DFT results

[PBEsol+D3(BJ)] Li9Sb2As (Immm, orthorhombic): volume = 15 A^3/atom
[PET-OMat-S (machine-learned potential)] Ba2Au5Sb2As (P-4m2, tetragonal): volume = 27 A^3/atom
[SevenNet-l3i5 (machine-learned potential)] SrRuOsO6 (P312, trigonal): volume = 14 A^3/atom
[r²SCAN] Ca2CrN3 (P-1, triclinic): volume = 14 A^3/atom [expt.: volume 13.78 Å³/atom (173 K, diffraction)]
[PBEsol] BaSrSi (F-43m, cubic): volume = 39 A^3/atom
[PET-MAD-S 1.6 (machine-learned potential)] YZrZn2 (Fm-3m, cubic): volume = 20 A^3/atom
[HSE06] Ba2Ga3Al4Ge (P-4m2, tetragonal): volume = 23 A^3/atom
[MACE-MPA-0 (machine-learned potential)] Cd2V2O7 (C2/m, monoclinic): volume = 15 A^3/atom [expt.: Cd2V2O7 (P-1): volume 12.79 Å³/atom (296 K, diffraction)]
[GFN1-xTB (tight binding)] Ga6P5As (C2): volume = 23 A^3/atom
[PBEsol] CoPdNi3 (Cm, monoclinic): volume = 11 A^3/atom
[r2SCAN+SOC] TaNiSi (Pnma, orthorhombic): volume = 13 A^3/atom
[r²SCAN] ScHfSn (P4/nmm): volume = 23 A^3/atom
[PET-OMat-S (machine-learned potential)] CdHg4S4Te (I-4m2): volume = 29 A^3/atom
[MACE-MPA-0 (machine-learned potential)] LaScTiIr2 (I-4m2, tetragonal): volume = 21 A^3/atom
[PET-OMat-S (machine-learned potential)] IrCo (R-3m, rhombohedral): volume = 13 A^3/atom
[r2SCAN+D3(BJ)-ATM] Nb3Rh7 (C2/m, monoclinic): volume = 15 A^3/atom
[BEEF-vdW] Ti5C2N3 (Immm): volume = 10 A^3/atom
[CHGNet 0.3.0 (machine-learned potential)] L21 NbCo2Ga: volume = 13 A^3/atom [expt.: volume 13.17 Å³/atom (diffraction)]
[HSE06] AgCd2GaTe4 (Pm): volume = 33 A^3/atom
[r²SCAN] CoNiAl2 (P4/mmm, tetragonal) (remark: doubtful): volume = 12 A^3/atom
[PBEsol] UCu2P2 (P-3m1, trigonal): volume = 16 A^3/atom
[r²SCAN] YAu3Ga2 (C2/m): volume = 19 A^3/atom
[PBEsol] Bi2SbAu3F18 (Immm, orthorhombic): volume = 21 A^3/atom
[PBEsol] Ru3Ag2Cu2 (P-1, triclinic): volume = 14 A^3/atom